{"compound": "Al2BAs3", "space_group": "#119", "method": "r2SCAN meta-GGA", "shear modulus (Hill average) [GPa]": 56.24, "Young's modulus (Hill average) [GPa]": 139.3, "elastic constant C11 [GPa]": 168.7, "elastic constant C12 [GPa]": 28.61, "elastic constant C13 [GPa]": 60.33}
{"compound": "Y2OH4", "space_group": "#166", "method": "MACE-MPA-0 (machine-learned potential)", "shear modulus (Hill average) [GPa]": 65.72, "Young's modulus (Hill average) [GPa]": 164.0, "elastic constant C11 [GPa]": 223.6, "elastic constant C12 [GPa]": 87.02, "elastic constant C13 [GPa]": 39.78, "elastic constant C33 [GPa]": 203.9}
{"compound": "intermetallic NaMgBi", "space_group": "#166", "method": "PET-MAD-S 1.6 (machine-learned potential)", "elastic constant C44 [GPa]": 15.86, "Poisson's ratio (Hill average)": 0.246, "longitudinal speed of sound in a polycrystal [km/s]": 3.299, "transverse speed of sound in a polycrystal [km/s]": 1.914, "elastic Debye temperature [K]": 202.9}
{"compound": "WC-type ZrS", "space_group": "P-6m2", "method": "rMS-RPBEl", "volume [Å³ per atom]": 18, "experiment": "ZrS (P4/nmm): volume = 19.88 Å³/atom (diffraction)"}
{"compound": "HfSnSi2CGe3", "space_group": "Cm", "method": "r2SCAN meta-GGA", "energy of formation [eV per atom]": 0.2}
{"compound": "ScMoV4", "space_group": "F-43m", "method": "PBEsol+DMFT", "calculated band gap [eV]": 0.0}
{"compound": "intermetallic TaW4Ti", "space_group": "#35", "method": "EAM (force field)", "lowest optical phonon at the zone centre (negative if imaginary) [cm⁻¹]": 46.47}
{"compound": "AuRhTe2", "space_group": "R-3m", "method": "r2SCAN meta-GGA", "bulk modulus [GPa]": 77}